Computed values

| compound | space group | method | remark | volume [Å³ per atom] | experimental value |
|---|---|---|---|---|---|
| MnPtF6 | R-3 | r2SCAN meta-GGA | not the ground state | 13.3 | volume = 13.30 Å³/atom (diffraction) |
| monoclinic CoPtSi2 | P21, monoclinic | MACE-MPA-0 (machine-learned potential) | - | 12.7 | - |
| half-Heusler LiGaSi | - | PET-OMat-S+D3(BJ) (machine-learned potential) | - | 16.1 | volume = 18.83 Å³/atom (diffraction) |
| rhombohedral Sc2PAs | R-3m, rhombohedral | r2SCAN meta-GGA | - | 19.6 | - |
| triclinic SiCO4 | P1, triclinic | GGA-PBEsol | - | 11.9 | - |
| orthorhombic Ti3Pt2NiGe3 | Imm2, orthorhombic | HSE06 hybrid DFT | - | 16.5 | - |
| tetragonal CdZn2STe2 | I-4m2, tetragonal | r2SCAN+D3(BJ)-ATM | - | 26.9 | - |
| orthorhombic InAl3SbAs3 | Pmm2, orthorhombic | r2SCAN meta-GGA | - | 25.8 | - |
| monoclinic V4CrRh | P2/m, monoclinic | PET-OMat-S (machine-learned potential) | - | 13.1 | - |
| monoclinic ScSbSe2Te | Cm, monoclinic | HSE06+D3 | - | 27.6 | - |
| tetragonal TiPd2Zn3 | P4mm, tetragonal | r2SCAN meta-GGA | - | 14.5 | - |
| orthorhombic Zr3Fe | Cmcm, orthorhombic | GGA-PBEsol | - | 19.1 | volume = 20.09 Å³/atom (diffraction) |
| trigonal PdAu3Sn6 | P3m1, trigonal | PET-OMat-S (machine-learned potential) | - | 24.3 | - |
| Mg2La3In4 | C2/m | r2SCAN meta-GGA | - | 28.8 | - |
| orthorhombic Hf3Co | Cmcm, orthorhombic | HSE12s | - | 19.6 | - |
| tetragonal V2RuSi2 | P4/mbm, tetragonal | r2SCAN meta-GGA | - | 12.9 | - |